{"formula": "rock-salt ZrN", "xc": "optB88-vdW", "density of states within about 0.2 eV of the Fermi level [states/eV per atom]": 0.336, "mean Fermi velocity [10⁵ m/s]": 10.20, "shear modulus (Hill average) [GPa]": 145.6, "Young's modulus (Hill average) [GPa]": 366.7, "elastic constant C11 [GPa]": 531.5, "elastic constant C12 [GPa]": 114.8, "measured": "shear modulus = 159 GPa (NaCl type), Young's modulus = 510 GPa (fcc), C11 = 471 GPa (295 K, neutron scattering), C12 = 88 GPa (rock salt)"}
{"formula": "AuMnP", "sg": "P-62m", "xc": "DFT-r2SCAN", "density of states within about 0.2 eV of the Fermi level [states/eV per atom]": 0.581, "spin polarisation near the Fermi level [%]": -22.35, "largest spin moment on one atom [μB]": 4.041}
{"formula": "Fe2Co3Ni3", "sg": "P4mm", "case": "+1.5% biaxial strain in the (001) plane", "xc": "DFT-PBEsol", "density of states within about 0.2 eV of the Fermi level [states/eV per atom]": 0.785, "spin polarisation near the Fermi level [%]": -52.89, "largest spin moment on one atom [μB]": 2.703, "energy relative to the unstrained cell [meV/atom]": 3.739, "mean in-plane stress, positive in tension [GPa]": 3.847}
{"formula": "orthorhombic ZrMo₂NbN₄", "sg": "Cmmm", "case": "in the ZrTi₂NbN₄ lattice", "xc": "LDA (VWN)", "density of states within about 0.2 eV of the Fermi level [states/eV per atom]": 0.573}
{"formula": "trigonal ordered Hf₀.₅Ti₀.₅N", "sg": "P-3m1", "case": "in the HfMoN₂ lattice", "xc": "DFT-PBE", "density of states within about 0.2 eV of the Fermi level [states/eV per atom]": 0.533, "mean Fermi velocity [10⁵ m/s]": 4.208}
{"formula": "CoNiGeSi", "sg": "P21", "xc": "revPBE", "density of states within about 0.2 eV of the Fermi level [states/eV per atom]": 0.469}
{"formula": "rhombohedral NbMoCN", "sg": "R3m", "case": "(0001)-plane biaxial strain: -2%", "xc": "DFT-PBE", "density of states within about 0.2 eV of the Fermi level [states/eV per atom]": 0.360, "mean Fermi velocity [10⁵ m/s]": 5.491, "energy relative to the unstrained cell [meV/atom]": 15.55, "mean in-plane stress, positive in tension [GPa]": -11.40}
{"formula": "NbWS3Se", "sg": "P3m1", "case": "+3% biaxial strain in the (0001) plane, other dimensions held", "xc": "DFT (LDA)", "density of states within about 0.2 eV of the Fermi level [states/eV per atom]": 0.487}
{"formula": "orthorhombic SrTaNb₂O₆", "sg": "Amm2", "xc": "DFT (LDA)", "density of states within about 0.2 eV of the Fermi level [states/eV per atom]": 0.315}
{"formula": "tetragonal La₂TiBiO₆", "sg": "P4/mmm", "xc": "PBE+U", "remark": "doubtful", "density of states within about 0.2 eV of the Fermi level [states/eV per atom]": 0.475}
{"formula": "trigonal HgZnOSe", "sg": "P3m1", "xc": "DFT-PBEsol", "density of states within about 0.2 eV of the Fermi level [states/eV per atom]": 0.316, "mean Fermi velocity [10⁵ m/s]": 2.841}
{"formula": "tetragonal ThAu₂Al₂", "sg": "P4/nmm", "case": "+1.5% (110) biaxial strain, out-of-plane dimension fixed", "xc": "DFT-PBEsol", "density of states within about 0.2 eV of the Fermi level [states/eV per atom]": 0.417, "energy relative to the unstrained cell [meV/atom]": 7.708, "mean in-plane stress, positive in tension [GPa]": 4.020}
{"formula": "Cr3Si-type Nb₃Si", "case": "in the Nb₃Ge lattice", "xc": "r2SCAN+rVV10", "density of states within about 0.2 eV of the Fermi level [states/eV per atom]": 1.270}
{"formula": "MoNi2Sn", "sg": "Fm-3m", "xc": "DFT-PBE", "density of states within about 0.2 eV of the Fermi level [states/eV per atom]": 1.005, "mean Fermi velocity [10⁵ m/s]": 2.329, "spin polarisation near the Fermi level [%]": 37.07, "largest spin moment on one atom [μB]": 0.847}
{"formula": "CoRh", "sg": "P4/mmm", "case": "at 3 GPa", "xc": "DFT-PBE", "density of states within about 0.2 eV of the Fermi level [states/eV per atom]": 1.220, "spin polarisation near the Fermi level [%]": -29.91, "largest spin moment on one atom [μB]": 1.839}
{"formula": "HgGeS2", "sg": "P-6m2", "case": "on the lattice of HgSnS2", "xc": "vdW-DF", "density of states within about 0.2 eV of the Fermi level [states/eV per atom]": 0.189}
{"formula": "HfCrTiN3", "sg": "Imm2", "xc": "DFT-r2SCAN", "density of states within about 0.2 eV of the Fermi level [states/eV per atom]": 0.297, "spin polarisation near the Fermi level [%]": -23.69, "largest spin moment on one atom [μB]": 2.686}
{"formula": "monoclinic PtIrGeSi", "sg": "Pm", "xc": "DFT-PBEsol", "density of states within about 0.2 eV of the Fermi level [states/eV per atom]": 0.155}
{"formula": "tetragonal Co₂HfGa₂", "sg": "I4/mmm", "xc": "DFT-PBEsol", "density of states within about 0.2 eV of the Fermi level [states/eV per atom]": 0.541}
{"formula": "Ca2NiMoSb4", "sg": "P-4m2", "case": "at 6 GPa", "xc": "revPBE", "density of states within about 0.2 eV of the Fermi level [states/eV per atom]": 0.479}
{"formula": "AuTe2I", "sg": "Pmma", "case": "-2.4% uniaxial strain along [010]", "xc": "DFT-PBEsol", "remark": "doubtful", "density of states within about 0.2 eV of the Fermi level [states/eV per atom]": 0.100}
{"formula": "Cu₃GeSe₄", "case": "sheet", "xc": "DFT (LDA)", "density of states within about 0.2 eV of the Fermi level [states/eV per atom]": 0.276}
{"formula": "hexagonal AlB₃Sb₄", "sg": "P-6m2", "xc": "DFT-r2SCAN", "remark": "doubtful", "density of states within about 0.2 eV of the Fermi level [states/eV per atom]": 0.245}
{"formula": "Cu2Al3", "sg": "P-3m1", "xc": "DFT (LDA)", "density of states within about 0.2 eV of the Fermi level [states/eV per atom]": 0.247}
{"formula": "Ga2SeTe2", "sg": "R3m", "xc": "rev-vdW-DF2", "density of states within about 0.2 eV of the Fermi level [states/eV per atom]": 0.423}
{"formula": "hexagonal LaRu₃Si₂", "sg": "P6/mmm", "xc": "PBE+SOC", "density of states within about 0.2 eV of the Fermi level [states/eV per atom]": 0.926}
{"formula": "orthorhombic PtPdSi₂", "sg": "Pmn2₁", "case": "(001)-plane biaxial strain: -1%", "xc": "TPSS", "density of states within about 0.2 eV of the Fermi level [states/eV per atom]": 0.283}
{"formula": "orthorhombic ZrTi₂N₃", "sg": "Immm", "case": "uniaxial strain ∥ [010]: -3%", "xc": "DFT-r2SCAN", "density of states within about 0.2 eV of the Fermi level [states/eV per atom]": 0.398}
{"formula": "hexagonal Cd₃Al₂Ge₃C₂", "sg": "P-6m2", "case": "under an applied pressure of 3 GPa", "xc": "DFT-r2SCAN", "density of states within about 0.2 eV of the Fermi level [states/eV per atom]": 0.435}
{"formula": "SrAl2Ag", "sg": "P4/mmm", "xc": "PBE+D3(BJ)", "density of states within about 0.2 eV of the Fermi level [states/eV per atom]": 0.311}
{"formula": "orthorhombic NiSi", "sg": "Cmmm", "case": "in the TiSi lattice", "xc": "DFT-PBEsol", "density of states within about 0.2 eV of the Fermi level [states/eV per atom]": 0.769, "largest spin moment on one atom [μB]": 0.000}
{"formula": "hexagonal Ir₂Si", "sg": "P6₃/mmc", "case": "under an applied pressure of 20 GPa", "xc": "DFT (LDA)", "density of states within about 0.2 eV of the Fermi level [states/eV per atom]": 0.442}